{"compound": "Cs4RhO4", "space_group": "C2/m", "system": "(010) surface, 6.6 Å film", "method": "r²SCAN", "mean distance to the nearest neighbour [Å]": 2.298, "distance between the film's outermost nuclei [Å]": 5.415, "shortest distance between two atoms [Å]": 1.916}
{"compound": "MoRu₆Co₃", "space_group": "P3m1", "method": "PBEsol", "lattice constant a [Å]": 2.666, "lattice constant c [Å]": 20.70}
{"compound": "LaVO4", "space_group": "P4/nbm", "system": "(100) surface, 5.7 Å film", "method": "LDA", "theoretical band gap [eV]": 3.2, "observed": "LaVO4 (P21/c): optical gap 3.4 eV (roughly, from a Tauc plot that assumes an indirect gap, at room temperature, by diffuse reflectance, on a polycrystal)"}
{"compound": "Cu₂GeSSe₂", "space_group": "Imm2", "system": "(100) face, 11.7 Å film", "method": "BLYP", "density of states within about 0.2 eV of the Fermi level [states/eV per atom]": 0.444}
{"compound": "Sc₂AuAl₃", "space_group": "P6₃/mmc", "system": "(101̄0) face, 9.3 Å film", "method": "r²SCAN", "surface energy [J/m²]": 1.4}
{"compound": "MgRuGa₂", "space_group": "P2₁/c", "system": "(010) face, 3.7 Å film", "method": "BEEF-vdW", "remark": "doubtful: it includes the strain energy of another functional's geometry", "surface energy [J/m²]": 1.2}
{"compound": "LiLaSn₂", "space_group": "Cmcm", "system": "(001) face, 11.3 Å film", "method": "r²SCAN", "mean distance to the nearest neighbour [Å]": 2.883, "distance between the film's outermost nuclei [Å]": 10.14, "shortest distance between two atoms [Å]": 2.571}
{"compound": "Fe2Ge", "space_group": "P-62m", "method": "r²SCAN", "volume [Å³ per atom]": 12}
{"compound": "Mg₈PSe₇", "space_group": "Immm", "system": "close pair", "method": "HSE06", "shortest distance between the two P atoms [Å]": 2.413}
{"compound": "InGa₃P₃As", "space_group": "Cm", "system": "neutral P-site vacancy (VP) (site 1 of 4), 32-atom cell, from the pure elements", "method": "r²SCAN+D4+SOC", "remark": "doubtful: it includes the strain energy of another functional's geometry", "defect formation energy [eV]": 4.2}
{"compound": "Sc₆Au₅Ag", "system": "(010) surface slab, about 7 Å thick ({110} on the underlying cubic axes)", "method": "mBEEF", "density of states within about 0.2 eV of the Fermi level [states/eV per atom]": 0.935}
{"compound": "Mg₇TiH₁₆", "space_group": "Fm3̄m", "system": "neutral interstitial Ti (Tiᵢ), 24-atom cell", "method": "PBEsol+DMFT", "largest lasting moment of a d shell in the paramagnet [μB]": 0.670, "largest instantaneous moment of a d shell [μB]": 1.706}